Calculated properties

| Compound | Symmetry | System | experiment | Functional | Remark | Result |
|---|---|---|---|---|---|---|
| VPt3Se6Te2 | P3m1 | +2% uniaxial strain along [11-20] | - | r2SCAN meta-GGA | - | net moment 0.1 μB/atom |
| orthorhombic Pt$_{2}$FeNi | Imm2 | - | - | PBEsol+DMFT | - | largest lasting moment of a d shell in the paramagnet 2.698 μB; largest instantaneous moment of a d shell 2.881 μB |
| beta-O | R$\bar{3}$m | (0001) plane strained biaxially by +1% | - | HSE06+D3 | doubtful: two programs disagree under rVV10 | volume 19 Å³/atom |
| GaNbO4 | C2/m | -0.75% uniaxial strain along [100] | - | r2SCAN meta-GGA | doubtful | hole mass (harmonic mean over directions) 2.292 m_e |
| Cr6PdGa | Pm-3 | - | - | DFT (PBEsol) | - | density of states within about 0.2 eV of the Fermi level 0.846 states/eV per atom |
| cubic AuIn$_{2}$ | Fm$\bar{3}$m | - | volume 22.91 Å³/atom (diffraction) | r2SCAN+SOC | - | volume 23 Å³/atom |
| K2ZrTiO6 | Cm | +1.6% uniaxial strain along [100] | - | r2SCAN+rVV10 | - | mean electron mass 1.63 m_e |
| monoclinic Ag$_{2}$ZnSi$_{2}$ | C2/m | - | - | DFT-LDA | - | energy of formation 0.2 eV/atom |